DFT results

revPBE predicts that Cd4MnSe5 (R3m) (at 1 GPa) has a highest spin magnetic moment among all atomic sites of 4.710 μB.

PBEsol gives Zn12MoW (R-3m, #166) a highest spin magnetic moment among all atomic sites of 0.001 μB.

BLYP+U gives manganous oxide (MnO) (Pmc21, #26) a highest spin magnetic moment among all atomic sites of 4.500 μB. When MnO (Fm-3m) is measured, the ordered moment is 4.61 μB (for Mn, at 2 K, by neutron diffraction, on a powder).

PBE predicts that MnCrZr (Amm2, #38) has a highest spin magnetic moment among all atomic sites of 1.120 μB.

PBE+U gives NiIn2F5 (Cmcm, #63) a highest spin magnetic moment among all atomic sites of 1.830 μB.

PBE+U predicts that CrVBeO4 (P21/c, #14) has a highest spin magnetic moment among all atomic sites of 2.940 μB.

PBEsol predicts that Pb2SbVO6 (Amm2) (remark: doubtful) has a highest spin magnetic moment among all atomic sites of 1.364 μB.

PBEsol gives RuTaO4 (P21/c, #14) a highest spin magnetic moment among all atomic sites of 0.401 μB.

HSE03 predicts that MnPbCl6 (Pmma, #51) has a highest spin magnetic moment among all atomic sites of 4.050 μB.

PBE+D3(BJ) predicts that ReTiS3Se (P3m1, #156) has a highest spin magnetic moment among all atomic sites of 0.260 μB.

AM05 gives B2 AuMn (Pm-3m, #221) (biaxially strained by -3% in the (111) plane) (remark: doubtful: differences from other cells or methods may come from unequal k-meshes, smearings or other settings) a highest spin magnetic moment among all atomic sites of 3.795 μB. Experimentally, unstrained AuMn (phase not stated) has an ordered moment of 4.6 μB (for Mn, neutron diffraction).

RPBE gives Fe2CaBaO6 (P4/mmm, #123) (ferromagnetic) a highest spin magnetic moment among all atomic sites of 2.946 μB.